Computed values

[rVV10] WS2 in P63/mmc, sheet, 1 layer: E_vac − E_CBM = 4.06 eV; vs experimental value: WS2 (R3m): electron affinity = 3.62 eV (film, 1 layer, inverse photoemission with UPS)
[r2SCAN meta-GGA] C40 CrSi₂ in P6₂22, (0001)-oriented surface, 6.3-Å-thick slab: specific surface energy = 2.01 J/m²
[DFT (PBEsol)] ScAlN₂ in C2/m, (0 1 0)-oriented surface, 4.5-Å-thick slab: E_vac − E_CBM = 3.46 eV
[DFT (PBE)] L10 IrV in P4/mmm, (1 1 0)-oriented surface, 11.5-Å-thick slab (remark: doubtful: it includes the strain energy of another functional's geometry): specific surface energy = 2.95 J/m²
[SevenNet-0+D3(BJ) (machine-learned potential)] In₂GaAlO₆ in R3̄ (remark: without LO-TO splitting): highest Γ-point phonon frequency = 655 cm-1
[rSCAN] Mo₃WSi₈ in Immm, (0 1 0)-oriented surface, 11.8-Å-thick slab: workfunction = 4.63 eV
[PET-OMat-S (machine-learned potential)] CoNiCu₂Al₆ in P3m1, (112̄0)-oriented surface, 4.0-Å-thick slab: specific surface energy = 1.43 J/m²
[MACE-MPA-0 (machine-learned potential)] YCd₄SbS₄ in P4/mmm: formation enthalpy = -0.63 eV/atom
[SevenNet-l3i5 (machine-learned potential)] Nb2O5 in Pbam, H substituting for O (site 3 of 3), 1 in 20: substitution energy = 4.23 eV
[DFT (PBE)] Ge₃SiO₈ in P2/m, neutral Si vacancy defect, 48 atoms/cell (remark: doubtful: the moment doesn't fit the electron count, so bands are partly filled on this k-mesh): total magnetization of the cell = 3.884 μ_B, largest atomic spin magnetic moment = 0.318 μ_B
[DFT (PBEsol)] VNbO₄ in I4̄m2, (1 0 0)-oriented surface, 3.9-Å-thick slab: specific surface energy = 0.63 J/m²
[DFT-LDA] Si2N2O, (110) film, about 14 Å thick: a-axis length = 4.845 Å, b = 5.224 Å, mean nearest-neighbour distance = 1.652 Å, separation of the outermost nuclei along the surface normal = 12.46 Å
[PET-OMat-S+D3(BJ) (machine-learned potential)] zinc-blende SiC, (1 1 0)-oriented surface, 9.3 Å thick hydrogen-passivated film: surface energy γ relative to the bulk crystal and gas-phase H₂ = 0.105 J/m²
[WC] HgMg₃S₃Se in P3m1, (112̄0)-oriented surface, 6.2-Å-thick slab: E_vac − E_CBM = 3.40 eV
[DFT-LDA] Rb₃TaO₈ in I4̄2m: theoretical bandgap = 3.02 eV
[DFT (PBE)] ZrNbCN in P4/mmm, neutral Nb vacancy, 32-atom cell, from the pure elements: formation energy E_f = 2.75 eV
[rVV10] NbW₂MoS₈ in P6̄m2, neutral interstitial W, 36-atom supercell, referenced to the pure elements (remark: doubtful: the cells may differ in a second way, such as a distortion that only some of them made, so their differences needn't come from the stated change): formation energy E_f = 3.41 eV
[DFT (PBE)] MgCd₂Te₃ in P3m1, (112̄0)-oriented surface, 4.7-Å-thick slab: E_vac − E_CBM = 3.39 eV
[PBEsol+D3(BJ)] K₂S in Fm3̄m, As on the S site, 1 out of 8: theoretical widest DOS gap near the Fermi level EF = 1.331 eV, theoretical energy gap between occupied and unoccupied states = 0.000 eV
[DFT (PBEsol)] HfTe₂ in P3̄m1, 2D sheet, number of layers: 2: N(E) within ~0.2 eV of EF = 0.242 states/eV per atom
[PBEsol+U] L12-ordered Fe₃Pt, neutral interstitial O atom, 32 atoms/cell: N(E) within ~0.4 eV of EF = 0.628 states/eV per atom, spin polarisation in the vicinity of the Fermi level = -66.84 %, total magnetization of the cell = 77.53 μ_B, largest atomic spin magnetic moment = 3.333 μ_B
[DFT (PBEsol)] monoclinic HfO₂ in P2₁/c, (0 0 1)-oriented surface, 10.3-Å-thick slab: specific surface energy = 1.68 J/m²
[PBE0+D3(BJ)] Ta₄As₃P in C2: theoretical widest DOS gap near the Fermi level EF = 0.868 eV
[r2SCAN+D3(BJ)-ATM] NaLiGa₈ in C2/m, (0 1 0)-oriented surface, 4.2-Å-thick slab (remark: doubtful: it includes the strain energy of another functional's geometry): specific surface energy = 0.76 J/m²
[DFT (PBEsol)] AlB₂N₂P in Imm2, (1 0 0)-oriented surface, 5.3-Å-thick slab: specific surface energy = 0.83 J/m²
[optB88-vdW] CoPtNi in Imm2, (0 1 0)-oriented surface, 8.9-Å-thick slab: magnetization M = 0.95 μB per atom
[DFT (PBEsol)] WGe₂SiO₈ in Cmm2, neutral O vacancy defect (site 3 of 4), 24 atoms/cell: average nearest-neighbor outward relaxation at the defect site = 0.025 Å, maximum atomic displacement in the host lattice = 0.599 Å
[RPBE] BaS2 in Cmcm, (001) surface, 12.0 Å film: VBM depth below vacuum = 3.75 eV
[RPBE] Cs2Pt3S4 in Fmmm (remark: doubtful: it relaxed to a cell whose proportions differ from the given one's by over 8%): atomic volume = 31.6 A^3/atom; vs experimental value: volume = 26.22 Å³/atom (diffraction)
[DFT (PBEsol)] Zr3InCN3 in P4/mmm: energy of mixing ΔE_mix (reference states: In₄CN₃ and Zr₄CN₃, both in space group Pm3̄m) = 79.96 meV atom⁻¹
[revPBE] Fe₂CoNi in P4/mmm, (1 1 0)-oriented surface, 8.2-Å-thick slab: theoretical bandgap = 0.00 eV
[r2SCAN meta-GGA] Hf₃NbO₈ in I4̄2m, neutral O vacancy defect (10-fold site), 24-atom supercell, referenced to the pure elements (remark: doubtful: it includes the strain energy of another functional's geometry): formation energy E_f = 6.22 eV